Calculated properties

Si<sub>2</sub>Th (P6/mmm) by MS2 → E<sub>f</sub> -0.49 eV atom⁻¹; vs expt.: formation enthalpy = -174.1 kJ/mol (hexagonal, 298 K)
gahnite (Al<sub>2</sub>O<sub>4</sub>Zn) by PBE0 → ε<sub>inf</sub> 3.13
ZrCl3 (P63/mcm) by DFT-LDA → unit cell dimension a 6.171 Å, c-axis length 5.946 Å; vs expt.: a = 6.36 Å (β-TiCl3 type, X-ray diffraction)
AlHO<sub>2</sub> (Pmn2<sub>1</sub>) by optB86b-vdW → atomic volume 7.2 A^3/atom; vs expt.: volume = 7.05 Å³/atom (diffraction)